manganese sulfide (R-3m, No. 166) / PET-OMat-S (machine-learned potential) / volume per atom 15.4 Å³/atom [experiment: MnS (F-43m): volume 21.95 Å³/atom (diffraction)]
HfZr3Se8 (P-43m), at 0.5 GPa / LDA / volume per atom 22.6 Å³/atom
InSc3YN5 (Imm2, No. 44), at 5 GPa / r2SCAN / volume per atom 12.1 Å³/atom
Co2KSbAs (I4mm, No. 107), uniaxial strain ε = -0.75% along [001] / LDA / average DOS within approximately ±0.2 eV of the Fermi level 0.441 states/eV per atom
Zr3Si3N8 (Pm, No. 6) / PBE (remark: doubtful: it includes the strain energy of another functional's geometry) / ΔEf -1.13 eV atom⁻¹
CdPbSeTe (R3m, No. 160) / PET-MAD-S 1.6 (machine-learned potential) / volume per atom 28.7 Å³/atom
Mg4As2O9 (P-3c1), P-3c1 order with 50% unlike pairs / optB86b-vdW / calculated Eg^dir 3.159 eV
Li2NbOF5 (P31) / PBE / volume per atom 11.3 Å³/atom
In4NPAs2 (Pm), +2.4% uniaxial strain along [010] / PBE / elastic strain energy 3.325 meV atom⁻¹ / σ (uniaxial, tension positive) 1.811 GPa
Ni2CuZn3 (P4/mmm), +2% biaxial strain in the (110) plane / AM05 / average DOS within approximately ±0.2 eV of the Fermi level 0.353 states/eV per atom
TiWTe8 (P422) / PET-MAD-S 1.6 (machine-learned potential) / volume per atom 29.9 Å³/atom
Ti2CaBaO6 (P4/mmm, No. 123) / RPBE / average electron effective mass 0.59 m₀
GdSBr (P21/c) / PBE+U / largest atomic spin magnetic moment 6.870 μ_B
MoWS2Te2 (P-6m2, No. 187) / LDA / volume per atom 20.1 Å³/atom
InAg (P4/mmm, No. 123), biaxial ε∥ = +3%, (110) plane / PBEsol / volume per atom 20.2 Å³/atom
Al3PAsSb (Imm2) / WC / volume per atom 24.3 Å³/atom
orthorhombic zinc silicon nitride, at 10 GPa / r2SCAN / maximum distance from Zn to its first-shell neighbors 2.018 Å / change in cell volume -4.156 %
Bi2O3 (P-3m1) / HSE06@PBE / calculated Eg^dir 2.462 eV [experiment: Bi2O3 (β, tetragonal, P-421c): band gap 2.58 eV]
CuAu-ordered Ga2PAs (P-4m2) / HSE06@PBE / calculated Eg^dir 1.588 eV [experiment: GaP0.5As0.5 (alloy, F-43m): smallest direct gap 2.04 eV (polycrystal, 1e+17 carriers per cm³, 300 K, electroreflectance)]
NiPdGeSi (Pmn2_1, No. 31), biaxial ε∥ = +1%, (100) plane / r2SCAN / volume per atom 14.1 Å³/atom
InSe, sheet, -0.75% biaxial strain in its plane / TPSS / VBM depth below vacuum 6.07 eV
In4SeS3 (P-3m1, No. 164), P-3m1 ordering, 17% unlike pairs / MACE-MPA-0+D3(BJ) (machine-learned potential) / volume per atom 28.0 Å³/atom
cubic barium stannate / HSE06@PBE / calculated Eg^dir 3.055 eV [experiment: smallest direct gap 3.57 eV (cubic perovskite, single crystal, 300 K, STEM-EELS)]
SnCoLa2O6 (P4/mmm, No. 123) / PBEsol (remark: doubtful: the k-mesh, or the interpolation on it, may be too coarse) / average DOS within approximately ±0.2 eV of the Fermi level 0.163 states/eV per atom / spin polarisation in the vicinity of the Fermi level -13.96 %